Rb₂PbCdCl₆ in No. 123, 1.5 GPa by GGA-PBEsol => average volume per atom 30.2 Å³/atom
molybdenum diselenide (MoSe₂) in No. 11 by r²SCAN+D3(BJ) => average volume per atom 20.9 Å³/atom
ordered ZnSe₀.₂₅Te₀.₇₅ in No. 6 by GGA-PBEsol => average volume per atom 26.5 Å³/atom
Ba₃Sc₂O₆ in No. 139 by r²SCAN => average volume per atom 16.8 Å³/atom
chalcopyrite lithium aluminum telluride by PET-OMat-S (machine-learned potential) => average volume per atom 30.7 Å³/atom
TiMoN in No. 119 by GGA-PBE => average volume per atom 12.1 Å³/atom
SnNaTeSe in No. 160, 8 GPa by GGA-PBEsol => average volume per atom 23.4 Å³/atom
zinc-blende indium(III) antimonide, 8 GPa by PBE+D3(BJ)+SOC => average volume per atom 30.5 Å³/atom [experiment: InSb (F-43m) at ambient pressure: volume 33.85 Å³/atom (diffraction)]
RbKAs2F12 in P-1, +0.8% biaxial strain in the (001) plane by GGA-PBEsol => average volume per atom 15.3 Å³/atom
NbMoCN in P3m1 by GGA-PBEsol => average volume per atom 10.5 Å³/atom
HgTe in P3221, +0.75% biaxial strain in the (0001) plane by GGA-PBEsol => average volume per atom 30.1 Å³/atom [experiment: unstrained HgTe (F-43m): volume 33.50 Å³/atom (diffraction)]
Cu₃CoNi₂P₃ in No. 38, (010) biaxial strain, ε = -0.5% by GGA-PBE => average volume per atom 11.8 Å³/atom
WPBr in P-6m2 by PBE+D3(BJ) => average volume per atom 17.8 Å³/atom
magnesium scandium sulfide (MgSc₂S₄) in No. 227, starting from the I4̄2d structure by PET-OMat-S (machine-learned potential) => average volume per atom 21.9 Å³/atom [experiment: volume 21.43 Å³/atom (diffraction)]
beta-NiZn in Pm-3m by GGA-PBE => average volume per atom 12.1 Å³/atom [experiment: volume 12.30 Å³/atom (diffraction)]
In₆AlP₃Sb₄ in No. 8, 0.5 GPa by GGA-PBEsol => average volume per atom 29.4 Å³/atom
copper (Cu) in No. 225 by GGA-PBE => average volume per atom 12.1 Å³/atom [experiment: volume 11.81 Å³/atom (diffraction)]
ordered GaTe₀.₅Se₀.₅ in No. 187, 4 GPa by MACE-MPA-0+D3(BJ) (machine-learned potential) => average volume per atom 24.7 Å³/atom
cubic STO by GGA-PBEsol => average volume per atom 11.8 Å³/atom [experiment: volume 11.91 Å³/atom (diffraction)]
Sr₂ZrSnO₆ in No. 123, 9 GPa by PET-OMat-S (machine-learned potential) => average volume per atom 13.5 Å³/atom
MoAg in Cmmm, -1% uniaxial strain along [001] by GGA-PBE => average volume per atom 16.4 Å³/atom
Cu₃CTe in No. 47 by GGA-PBE => average volume per atom 15.7 Å³/atom
VW₇N₈ in No. 156 by GGA-PBEsol => average volume per atom 9.8 Å³/atom
In₃PAs₂ in No. 44 by GGA-PBE => average volume per atom 28.5 Å³/atom